* CuSe (P4/nmm, #129): SevenNet-l3i5 (machine-learned potential) (remark: doubtful: it includes the strain energy of another functional's geometry) formation energy from the elements -0.06 eV/atom; vs experiment: CuSe (P63/mmc): formation enthalpy -33.5 kJ/mol (powder, 298.15 K, EMF)
* HfZrTi2O8 (C222): DFT (LDA) (remark: doubtful: it includes the strain energy of another functional's geometry) formation energy from the elements -3.60 eV/atom
* Tl₃AsSe₂S (Cm, #8): LAK formation energy from the elements -0.46 eV/atom
* CdZrSb2 (P3m1): DFT-PBE formation energy from the elements -0.12 eV/atom
* SnGeSi₂O₈ (Immm, #71): WC (remark: doubtful: it includes the strain energy of another functional's geometry) formation energy from the elements -2.14 eV/atom
* InAl4Sb5 (Imm2): vdW-DF-cx (remark: doubtful: it includes the strain energy of another functional's geometry) formation energy from the elements -0.13 eV/atom
* NaBiTiSnO₆ (R3, #146): DFT-PBE (remark: doubtful: it includes the strain energy of another functional's geometry) formation energy from the elements -1.89 eV/atom
* Pt₄Se₄Te₃S (P3m1, #156): PET-OMat-S (machine-learned potential) (remark: doubtful: it includes the strain energy of another functional's geometry) formation energy from the elements -0.36 eV/atom